Compound	Symmetry	System	Method	Remark	Result	lab value
cotunnite-type CaH$_{2}$ (100)	-	5.9-Å-thick slab	r²SCAN+D4	-	surface energy γ 0.7 J/m2	-
body-centered tetragonal In	-	-	PET-MAD-S 1.6 (machine-learned potential)	-	volume 26 Å3/atom	volume 26.14 Å³/atom (diffraction)
MgPb$_{4}$S$_{4}$Se$_{2}$Sn	No. 6	-	LDA	-	ΔE$_{mix}$ vs. P2/m MgPb$_{4}$SnS$_{6}$ and P2/m MgPb$_{4}$SnSe$_{6}$ 5.679 meV/atom	-
Mo$_{3}$N$_{4}$W	No. 187	neutral molybdenum antisite on the tungsten site (Mo$_\text{W}$), 32-atom supercell	PBE	-	mean outward NN displacement Δr around the defect 0.016 Å; largest host-atom relaxation distance 0.016 Å	-
AlO$_{4}$P (001)	No. 4	9.0-Å-thick slab	PBE	-	surface energy γ 0.9 J/m2	-
CdLa	-	(110) thin film, thickness ~11 Å, Hg replacing the outermost Cd atoms	AM05	-	DOS within ~0.2 eV of E$_{F}$ 1.041 states/eV per atom	-
YAl3O6	R3	Ge substituting for Al (site 1 of 3), 16.7% Ge	mBJ	-	total spin moment per cell 1 Bohr magnetons; highest spin moment of any atom 0.455 Bohr magnetons	-
AlGaSb$_{2}$	No. 115	-	PBE0	doubtful: it includes the strain energy of another functional's geometry	ΔE$_{mix}$ vs. F$\bar{4}$3m GaSb and F$\bar{4}$3m AlSb 2.447 meV/atom	-
HfSiC2	-	(11-20) film, about 10 Å thick (on the ordered crystal's own axes), with V for the outermost Hf	r²SCAN	-	calculated band gap E$_{g}$ 0.6 eV	-
Mo2STe3	Pmc21	sheet, 1 layer	rev-vdW-DF2	doubtful	EA 3.8 eV	-
Bi$_{2}$InS$_{2}$SbTe$_{4}$	-	neutral bismuth antisite on the sulfur site (Bi$_\text{S}$) (next to 3 Bi, 2 In and 1 Sb) in a sheet, 20-atom supercell	PBEsol0	-	calculated HOMO-LUMO gap 0.000 eV	-
Ga$_{2}$Y (11$\bar{2}$0)	No. 191	10.6-Å-thick slab	PBEsol	-	DOS within ~0.2 eV of E$_{F}$ 0.716 states/eV per atom	-
CoNi$_{3}$Pd$_{2}$	No. 38	-	EAM (force field)	-	K$_{0}$ 157 GPa	-
AlCoFeV (110)	No. 216	7.9-Å-thick slab	PBE+rVV10L	doubtful: it includes the strain energy of another functional's geometry	surface energy γ 2.6 J/m2	-
AgCu$_{2}$Sn (001)	No. 63	6.6-Å-thick slab	PBEsol	-	work function 4.6 eV	-
Sc3In2N5	R-3m	neutral Sc-on-In antisite, 30-atom cell, from the pure elements	LDA	doubtful: it includes the strain energy of another functional's geometry	defect formation energy -4.7 eV	-
GeSnTe$_{2}$ (11$\bar{2}$0)	No. 160	6.4-Å-thick slab	PBEsol	-	calculated direct band gap 0.560 eV	-
Al$_{2}$AsSb (11$\bar{2}$0)	No. 156	8.4-Å-thick slab	PBE+D3	-	EA 3.9 eV	-
CuHf$_{2}$Ni (010)	No. 38	4.8-Å-thick slab	PBEsol	-	work function 3.8 eV	-
H$_{4}$HfTi (11$\bar{2}$0)	No. 166	6.6-Å-thick slab	PET-MAD-S 1.6 (machine-learned potential)	-	surface energy γ 1.7 J/m2	-
O$_{6}$Pb$_{2}$RuSn	No. 87	-	PBE	-	volume 13 Å3/atom	-
LiPt2Sn	P63/mmc	-	PBE	-	volume 18 Å3/atom	-
Ni$_{5}$Pd	-	(100) thin film, around 8 Å thick, {110} surface in the parent cubic setting, substitutional Co on the outermost Ni sites	r²SCAN	-	work function 4.4 eV	-
Al$_{2}$MgO$_{4}$ spinel	-	-	SevenNet-0 (machine-learned potential)	-	volume 10 Å3/atom	volume 9.87 Å³/atom (diffraction)